Computed values

When Sr₃(BO₃)As [P6₃/mmc] is calculated with an estimate of Eu²⁺'s light (r²SCAN+U ΔSCF and a learned potential's force constants), the predicted Stokes shift ΔS for Eu²⁺ is 0.22 eV and the est. emission FWHM (Eu²⁺, 300 K) is 196 meV.